First-principles data

[HSE06] bismuth niobate (No. 36), -2% uniaxial strain along [100]: unit-cell edge length a = 3.814 angstrom, lattice constant b = 15.29 angstrom, lattice constant c = 5.728 angstrom, D_calc = 7.275 g/cm³, nearest-neighbor distance averaged over all atoms = 1.997 angstrom, shortest center-to-vertex distance in the Bi coordination polyhedron = 2.236 angstrom [experimental value: unstrained BiNbO4 (phase not stated): density = 7.297 g/cm³ (from XRD lattice parameters)]
[PBEsol] Al3GaMn (No. 74): unit-cell edge length a = 4.885 angstrom, lattice constant b = 9.639 angstrom, lattice constant c = 6.441 angstrom, D_calc = 4.503 g/cm³, nearest-neighbor distance averaged over all atoms = 2.438 angstrom, shortest center-to-vertex distance in the Al coordination polyhedron = 2.429 angstrom
[r2SCAN] wurtz-stannite AgCd2GaS4: unit-cell edge length a = 8.176 angstrom, lattice constant b = 6.928 angstrom, lattice constant c = 6.635 angstrom, D_calc = 4.690 g/cm³, nearest-neighbor distance averaged over all atoms = 2.380 angstrom, shortest center-to-vertex distance in the S coordination polyhedron = 2.282 angstrom [experimental value: a = 8.139, b = 6.939, c = 6.601 Å (on the paper's own axes), density = 4.726 g/cm³ (orthorhombic, X-ray density)]
[r2SCAN] GeMoTi (No. 62), -1% uniaxial strain along [010]: unit-cell edge length a = 6.816 angstrom, lattice constant b = 3.364 angstrom, lattice constant c = 8.243 angstrom, D_calc = 7.608 g/cm³, nearest-neighbor distance averaged over all atoms = 2.564 angstrom, shortest center-to-vertex distance in the Ge coordination polyhedron = 2.525 angstrom
[r2SCAN] O6Sb2Sn (No. 15), -1.6% biaxial strain in the (001) plane: unit-cell edge length a = 16.92 angstrom, lattice constant b = 4.774 angstrom, lattice constant c = 5.579 angstrom, D_calc = 6.754 g/cm³, nearest-neighbor distance averaged over all atoms = 1.967 angstrom, shortest center-to-vertex distance in the O coordination polyhedron = 1.895 angstrom
[PBEsol] half-Heusler DyNiSb: unit-cell edge length a = 6.272 angstrom, D_calc = 9.232 g/cm³, nearest-neighbor distance averaged over all atoms = 2.716 angstrom [experimental value: a = 6.298 Å (MgAgAs type (half-Heusler))]
[PBEsol] CuNaSe (No. 67), -2% biaxial strain in the (001) plane: unit-cell edge length a = 6.710 angstrom, lattice constant b = 8.369 angstrom, lattice constant c = 5.195 angstrom, D_calc = 3.769 g/cm³, nearest-neighbor distance averaged over all atoms = 2.464 angstrom, shortest center-to-vertex distance in the Cu coordination polyhedron = 2.247 angstrom
[r2SCAN] silver arsenate (No. 218): unit-cell edge length a = 6.144 angstrom, D_calc = 6.622 g/cm³, nearest-neighbor distance averaged over all atoms = 1.959 angstrom, shortest center-to-vertex distance in the O coordination polyhedron = 1.711 angstrom, d_max from O to its first coordination shell = 1.711 angstrom [experimental value: a = 6.132 Å (H2_1, 90 K, diffraction), density = 6.657 g/cm³]
[r2SCAN] alpha-La2O6W, -2.25% biaxial strain in the (001) plane: unit-cell edge length a = 16.21 angstrom, lattice constant b = 8.689 angstrom, lattice constant c = 5.651 angstrom, D_calc = 6.982 g/cm³, nearest-neighbor distance averaged over all atoms = 2.013 angstrom, shortest center-to-vertex distance in the O coordination polyhedron = 1.773 angstrom [experimental value: La2O6W (Pmn21): a = 16.555, b = 8.886, c = 5.521 Å (298 K, diffraction, on the paper's own axes)]
[r2SCAN] CGe4Si (No. 156), at 10 GPa: unit-cell edge length a = 3.588 angstrom, lattice constant c = 9.063 angstrom, D_calc = 5.432 g/cm³, nearest-neighbor distance averaged over all atoms = 2.158 angstrom, shortest center-to-vertex distance in the Si coordination polyhedron = 2.127 angstrom, d_max from Si to its first coordination shell = 2.311 angstrom
[r2SCAN] ordered Sr0.75Ca0.25Ag2 (No. 5): unit-cell edge length a = 8.982 angstrom, lattice constant b = 8.212 angstrom, lattice constant c = 9.002 angstrom, D_calc = 6.469 g/cm³, nearest-neighbor distance averaged over all atoms = 2.943 angstrom, lattice parameter β (conventional cell) = 115.7 °
[r2SCAN] MnTa4 (No. 87): unit-cell edge length a = 7.272 angstrom, lattice constant c = 3.133 angstrom, D_calc = 15.61 g/cm³, nearest-neighbor distance averaged over all atoms = 2.682 angstrom
[r2SCAN] CoNb3Ni2Si3 (No. 156), +1% biaxial strain in the (0001) plane: unit-cell edge length a = 3.855 angstrom, lattice constant c = 10.56 angstrom, D_calc = 6.589 g/cm³, nearest-neighbor distance averaged over all atoms = 2.381 angstrom, shortest center-to-vertex distance in the Co coordination polyhedron = 2.343 angstrom, d_max from Co to its first coordination shell = 2.466 angstrom
[PBEsol] CoFe4Ni2 (No. 42), +2% biaxial strain in the (001) plane: unit-cell edge length a = 2.895 angstrom, lattice constant b = 3.998 angstrom, lattice constant c = 26.93 angstrom, D_calc = 8.516 g/cm³, nearest-neighbor distance averaged over all atoms = 2.398 angstrom, shortest center-to-vertex distance in the Co coordination polyhedron = 2.409 angstrom
[r2SCAN] ordered Si0.125Ge0.875 (No. 115), +1.5% uniaxial strain along [001]: unit-cell edge length a = 3.974 angstrom, lattice constant c = 11.43 angstrom, D_calc = 4.933 g/cm³, nearest-neighbor distance averaged over all atoms = 2.442 angstrom, shortest center-to-vertex distance in the Ge coordination polyhedron = 2.421 angstrom, d_max from Ge to its first coordination shell = 2.459 angstrom
[HSE06+D3] S4Se2Sn2Zr (No. 12): unit-cell edge length a = 19.24 angstrom, lattice constant b = 3.694 angstrom, lattice constant c = 6.193 angstrom, D_calc = 4.641 g/cm³, nearest-neighbor distance averaged over all atoms = 2.591 angstrom, lattice parameter β (conventional cell) = 91.40 °
[r2SCAN] La3Mg4Sr (No. 123): unit-cell edge length a = 5.715 angstrom, lattice constant c = 8.029 angstrom, D_calc = 3.810 g/cm³, nearest-neighbor distance averaged over all atoms = 3.473 angstrom
[PBEsol] LaRh4Si4Sm (No. 65), +1% biaxial strain in the (010) plane: unit-cell edge length a = 5.816 angstrom, lattice constant b = 10.07 angstrom, lattice constant c = 5.816 angstrom, D_calc = 7.926 g/cm³, nearest-neighbor distance averaged over all atoms = 2.555 angstrom, shortest center-to-vertex distance in the Rh coordination polyhedron = 2.399 angstrom
[r2SCAN] Ti5C4N (Immm): unit-cell edge length a = 3.052 angstrom, lattice constant b = 4.307 angstrom, lattice constant c = 15.26 angstrom, D_calc = 4.990 g/cm³, nearest-neighbor distance averaged over all atoms = 2.144 angstrom, shortest center-to-vertex distance in the N coordination polyhedron = 2.153 angstrom
[r2SCAN] CrRuP (Pnma): unit-cell edge length a = 6.176 angstrom, lattice constant b = 3.774 angstrom, lattice constant c = 6.889 angstrom, D_calc = 7.614 g/cm³, nearest-neighbor distance averaged over all atoms = 2.374 angstrom, shortest center-to-vertex distance in the P coordination polyhedron = 2.291 angstrom
[r2SCAN] CoOSc2 (No. 166), -1% uniaxial strain along [0001]: unit-cell edge length a = 3.115 angstrom, lattice constant c = 19.26 angstrom, D_calc = 5.074 g/cm³, nearest-neighbor distance averaged over all atoms = 2.340 angstrom, shortest center-to-vertex distance in the Sc coordination polyhedron = 2.262 angstrom, d_max from Sc to its first coordination shell = 2.262 angstrom
[r2SCAN] Ga2Al4P3Sb3 (P-4m2): unit-cell edge length a = 4.106 angstrom, lattice constant c = 17.48 angstrom, D_calc = 3.974 g/cm³, nearest-neighbor distance averaged over all atoms = 2.472 angstrom
[r2SCAN] CoNiSi2Ti2 (No. 160): unit-cell edge length a = 3.854 angstrom, lattice constant c = 20.29 angstrom, D_calc = 5.145 g/cm³, nearest-neighbor distance averaged over all atoms = 2.347 angstrom, shortest center-to-vertex distance in the Ni coordination polyhedron = 2.351 angstrom, d_max from Ni to its first coordination shell = 2.387 angstrom
[r2SCAN] A15 trivanadium silicide, +1.5% uniaxial strain along [111]: unit-cell edge length a = 4.690 angstrom, D_calc = 5.827 g/cm³, nearest-neighbor distance averaged over all atoms = 2.414 angstrom, shortest center-to-vertex distance in the Si coordination polyhedron = 2.621 angstrom, d_max from Si to its first coordination shell = 2.622 angstrom, avg. transverse strain ε_T = -0.521 % [experimental value: unstrained V3Si (A15, Pm-3n): a = 4.728 Å; unstrained V3Si (Cr3Si type, Pm-3n): density = 5.69 g/cm³]
[PBEsol] Gd3InO (Pm-3m): unit-cell edge length a = 4.777 angstrom, D_calc = 9.179 g/cm³, nearest-neighbor distance averaged over all atoms = 2.586 angstrom
[HSE06] C2NiO6Pb (No. 166), at 5 GPa: unit-cell edge length a = 4.903 angstrom, lattice constant c = 15.97 angstrom, D_calc = 5.785 g/cm³, nearest-neighbor distance averaged over all atoms = 1.504 angstrom, shortest center-to-vertex distance in the C coordination polyhedron = 1.276 angstrom, d_max from C to its first coordination shell = 1.276 angstrom
[r2SCAN] AlAs3Ga4N2 (No. 160), +1% biaxial strain in the (0001) plane: unit-cell edge length a = 3.708 angstrom, lattice constant c = 45.31 angstrom, D_calc = 5.157 g/cm³, nearest-neighbor distance averaged over all atoms = 2.176 angstrom, shortest center-to-vertex distance in the N coordination polyhedron = 1.950 angstrom, d_max from N to its first coordination shell = 2.203 angstrom
[r2SCAN] Bi5O12V2 (No. 12), no spin: unit-cell edge length a = 12.60 angstrom, lattice constant b = 5.925 angstrom, lattice constant c = 7.467 angstrom, D_calc = 8.337 g/cm³, nearest-neighbor distance averaged over all atoms = 2.100 angstrom
[HSE06] Pb6S5Se (No. 12), +1.6% uniaxial strain along [100]: unit-cell edge length a = 7.464 angstrom, lattice constant b = 12.70 angstrom, lattice constant c = 7.308 angstrom, D_calc = 7.545 g/cm³, nearest-neighbor distance averaged over all atoms = 2.981 angstrom, shortest center-to-vertex distance in the Se coordination polyhedron = 3.049 angstrom
[r2SCAN] AlRh2Ta (No. 123), -2% uniaxial strain along [110]: unit-cell edge length a = 2.868 angstrom, lattice constant c = 6.958 angstrom, D_calc = 12.01 g/cm³, nearest-neighbor distance averaged over all atoms = 2.598 angstrom, shortest center-to-vertex distance in the Rh coordination polyhedron = 2.542 angstrom, d_max from Rh to its first coordination shell = 3.141 angstrom
[r2SCAN] TaVSi6C8 (Pm), -1.5% uniaxial strain along [100]: unit-cell edge length a = 5.308 angstrom, lattice constant b = 3.126 angstrom, lattice constant c = 10.66 angstrom, D_calc = 4.739 g/cm³, nearest-neighbor distance averaged over all atoms = 1.892 angstrom, shortest center-to-vertex distance in the Ta coordination polyhedron = 2.040 angstrom
[HSE06+D3] C2H6Cl5SeTa (No. 36), -2% biaxial strain in the (001) plane: unit-cell edge length a = 8.005 angstrom, lattice constant b = 11.86 angstrom, lattice constant c = 11.17 angstrom, D_calc = 2.926 g/cm³, nearest-neighbor distance averaged over all atoms = 1.632 angstrom, shortest center-to-vertex distance in the Cl coordination polyhedron = 2.287 angstrom